Calculated properties

Crystal & Space group & System & measured & Functional & Remark & Result \\
\hline
CoNi2Al2 & I4/mmm & - & - & MACE-MPA-0 (machine-learned potential) & without LO-TO splitting & highest phonon wavenumber at q = 0 (without LO–TO splitting) 310 cm^-1 \\
tetragonal SnPtO₄ & I4₁md, #109 & (110) surface plane, 4.6 Å thick & - & DFT-LDA & - & calculated bandgap 0.35 eV \\
monoclinic La₆P₅S & C2/m, #12 & Y-on-La substitution (site 2 of 2), 1 in every 18 substituted & - & GGA-PBEsol & - & substitutional energy -0.02 eV \\
monoclinic RuCu₈ & C2/m, #12 & - & - & HSE & - & calculated bandgap 0.00 eV \\
orthorhombic ScZrGa₄ & Imm2, #44 & (010) surface plane, 6.6 Å thick & - & r2SCAN+SOC & - & D(E) averaged from about 0.2 eV below to about 0.2 eV above EF 0.538 states/eV per atom \\
monoclinic InGa₅Te₃Se₃ & Cm, #8 & 2D sheet, layer number N = 1 & - & vdW-DF-cx & doubtful & electron affinity 3.72 eV \\
orthorhombic MnFe₅PtPd & Amm2, #38 & Au-on-Pd substitution, 1 in every 4 substituted & - & r²SCAN & - & cell parameter a 3.060 Å; unit cell dimension b 8.391 Å; cell length c 8.303 Å; average of the 14 shortest interatomic distances from the doping site 2.776 Å; volume change per atom 0.609 % \\
monoclinic Y₄Au₄Si₃Ge & Cm, #8 & - & - & GGA-PBEsol & - & calculated bandgap 0.00 eV \\
CoTiRhSe4 & Cm & (010) surface, 7.0 Å film & - & HSE & - & valence band maximum below the vacuum level 5.56 eV \\
tetragonal LaIrPdAs₂ & P4/nmm, #129 & Sr-on-La substitution, 1 in every 8 substituted & - & r²SCAN & - & substitutional energy 1.13 eV \\
MgCd2SeTe2 & Imm2 & Ga substituting for Cd (next to 2 Se and 2 Te), 1 in 10 & - & r2SCAN+SOC & doubtful: it includes the strain energy of another functional's geometry & substitutional energy 1.27 eV \\
cubic LaRhSi & P2₁3, #198 & (001) surface plane, 6.3 Å thick & - & r2SCAN+D3(BJ)+SOC & - & E_vac − EF 3.30 eV \\
monoclinic Au₄Ag₂CdSn₂ & Cm, #8 & - & - & BEEF-vdW & - & ΔEf -0.06 eV/atom \\
tetragonal Sr₄IrAu & P4/mmm, #123 & (101) surface plane, 4.2 Å thick & - & HSE & doubtful: it includes the strain energy of another functional's geometry & surface energy γ 0.39 J/m² \\
tetragonal V₂MoFe & P4/mmm, #123 & Ni-on-Fe substitution, 1 in every 8 substituted & - & r²SCAN & doubtful: the cells may be in different spin or electronic states, so their differences needn't come from the stated change & cell parameter a 4.208 Å; cell length c 3.038 Å; average of the 8 shortest interatomic distances from the doping site 2.599 Å; volume change per atom 4.058 % \\
trigonal Sr₃Pt & P312, #149 & K-on-Sr substitution, 1 in every 18 substituted & - & r2SCAN+SOC & - & D(E) averaged from about 0.4 eV below to about 0.4 eV above EF 0.553 states/eV per atom \\
orthorhombic Al₂SnO₅ & Cmcm, #63 & - & - & DD-PBE0 & - & calculated largest gap near EF 6.539 eV; calculated energy gap between occupied and unoccupied states 6.539 eV \\
zircon-type LuVO4 & I41/amd & Au substituting for V, 1 in 8 & undoped LuVO4 (I41/amd): band gap = 3.87 eV (luminescence excitation spectra) & r2SCAN0 & - & calculated largest gap near EF 3.432 eV; calculated energy gap between occupied and unoccupied states 3.432 eV \\
rhombohedral Na₂PbMnBr₆ & R3, #146 & I-on-Br substitution (site 1 of 2), 1 in every 18 substituted & - & HSE & - & calculated largest gap near EF 3.781 eV; calculated energy gap between occupied and unoccupied states 3.781 eV; cell spin magnetic moment 15 μ_B; largest single-site spin moment (m_max) 4.674 μ_B \\
rock-salt SnSe & Fm3̄m, #225 & Tl-on-Sn substitution, 1 in every 16 substituted & - & GGA-PBEsol & doubtful & substitutional energy 0.14 eV \\
tetragonal La₄SnSe₃ & I4/mmm, #139 & (100) surface plane, 15.4 Å thick & - & GGA-PBEsol & - & E_vac − EF 2.94 eV \\
orthorhombic Mg₂ZnO₃ & Ama2, #40 & - & - & HSE & - & calculated minimum direct band gap 3.686 eV \\
cubic CrN & - & (001) surface plane, 6.1 Å thick & - & r²SCAN & not the ground state & E_vac − EF 3.90 eV \\
monoclinic MnFeCo₃Ni₃ & C2/m, #12 & - & - & r²SCAN & doubtful & ΔEf -0.09 eV/atom \\